Calculated properties

Compound	Space group	Case	experiment	Theory	Remark	Result
Pt3Co	#139	-	-	r2SCAN	without LO-TO splitting	highest Γ-point phonon frequency 195 cm^-1
GaAg7	#69	-	-	LDA	-	theoretical band gap 0.00 eV
Al2CrHf3C2	#156	-	-	r2SCAN	doubtful: a missing or small moment may come from starting with too little spin, or none	density 9.153 g/cm3; average nearest-neighbor distance ⟨dNN⟩ 2.340 angstrom; cell length a 3.182 angstrom; c-axis length 13.77 angstrom; average nearest-neighbor distance at the 3-coordinate Hf site 2.232 angstrom
Zr3Ti3Sn2	P-6m2	-	-	r2SCAN	-	density of states N(E) averaged over approximately EF ± 0.2 eV 0.926 states/eV per atom
Sr2Mg2ZnIn3Si4	Cm	-	-	PET-OMat-S (machine-learned potential)	without LO-TO splitting	highest Γ-point phonon frequency 248 cm^-1
Zn5Co4Fe	#123	-	-	SevenNet-l3i5 (machine-learned potential)	doubtful: it relaxed to a cell whose proportions differ from the given one's by over 8%	cell volume per atom 12.3 Å³/atom
AuKH2S2	#6	at the lattice parameters of RbAuH2S2	-	r2SCAN	-	average nearest-neighbor distance ⟨dNN⟩ 1.810 angstrom; average nearest-neighbor distance at the 16-coordinate K site 3.556 angstrom
NbO2	I41/amd	-	NbO2 (I41/a): volume = 11.72 Å³/atom (diffraction)	r2SCAN	-	cell volume per atom 11.8 Å³/atom
Al4SnFe7	#164	at the lattice parameters of Fe7GaAl4	-	HISS	-	density of states N(E) averaged over approximately EF ± 0.4 eV 0.228 states/eV per atom; spin polarization near the Fermi level -30.27 %; maximum local spin moment 2.984 Bohr magnetons
C6H4BClF3PO2	#15	-	-	LDA	-	electron band mass 6.20 m0
RhAuCu4	Pmmm	-3% biaxial strain in the (001) plane	-	PBEsol	-	density of states N(E) averaged over approximately EF ± 0.2 eV 0.684 states/eV per atom; strain-induced change in total energy 12.28 meV per atom; avg. in-plane stress (+ = tension) -4.912 GPa
TiZrCa2O6	#123	-	-	rigid-ion Morse (force field)	-	softest optical mode frequency at q = 0 (negative if unstable) -36.34 cm^-1
NiPt4Fe5	#47	(001) in-plane biaxial strain of +3.6%	-	r2SCAN	-	magnetic moment 1.82 μ_B/atom
C26H26Cl2N2S3	#2	-	-	PET-MAD-S 1.6+D3(BJ) (machine-learned potential)	without LO-TO splitting	highest Γ-point phonon frequency 3193 cm^-1
ReO3-type tungsten trioxide	-	under 20 GPa	-	MS-B86bl	doubtful	orientationally averaged effective hole mass (harmonic average) 1.603 m0
TiW2S5Te	#8	(001) in-plane biaxial strain of +1%	-	r²SCAN+D3(BJ)	-	strain-induced change in total energy 1.254 meV per atom; avg. in-plane stress (+ = tension) 1.083 GPa